DFT results

monoclinic Mo3 Nd2 O12 (C2/c, No. 15) by r2SCAN -> average volume per atom 14.6 Å3/atom
triclinic O3 Ta1 Zn1 (P-1, No. 2) by HSE06 -> average volume per atom 13.8 Å3/atom
orthorhombic Al1 N1 O2 Zn2 (Cmc2_1, No. 36) by HSE06+D3 -> average volume per atom 11.1 Å3/atom
hexagonal Be2 Th1 (P6/mmm, No. 191) by r²SCAN+rVV10 -> average volume per atom 17.8 Å3/atom
orthorhombic Al5 Co6 Nb1 (Cmmm, No. 65) by r2SCAN -> average volume per atom 12.0 Å3/atom
tetragonal ordered Cd0.5Zn0.5Te (P-4m2, No. 115) by r²SCAN+rVV10 -> average volume per atom 31.2 Å3/atom
orthorhombic B1 Ir1 Li1 (Fddd, No. 70) by r2SCAN -> average volume per atom 12.2 Å3/atom [experiment: volume = 12.21 Å³/atom (diffraction)]
cubic Co1 Ni3 Si8 (Pm-3m, No. 221), no spin by r2SCAN -> average volume per atom 12.8 Å3/atom
orthorhombic Co1 Mg1 Ni1 (Amm2, No. 38) by r2SCAN -> average volume per atom 13.1 Å3/atom
orthorhombic N4 Sc1 Zr3 (Cmmm, No. 65) by r2SCAN -> average volume per atom 11.9 Å3/atom
monoclinic Cd1 I3 K1 (C2/c, No. 15) by HSE06 -> average volume per atom 48.8 Å3/atom
monoclinic cesium hexachlorotungstate(V) (CsWCl6) (C2/c, No. 15) by r2SCAN -> average volume per atom 29.6 Å3/atom [experiment: volume = 28.68 Å³/atom (diffraction)]
monoclinic Li1 S4 Ti2 (C2/m, No. 12) by r2SCAN -> average volume per atom 18.1 Å3/atom
MoSi2-type FeAl2 by r2SCAN -> average volume per atom 12.6 Å3/atom
NaAlSe2 (I-42d) by r2SCAN -> average volume per atom 26.2 Å3/atom [experiment: NaAlSe2 (C2/c): volume = 24.88 Å³/atom (diffraction)]
monoclinic Ni2 Y5 (C2/c, No. 15) by r2SCAN -> average volume per atom 25.7 Å3/atom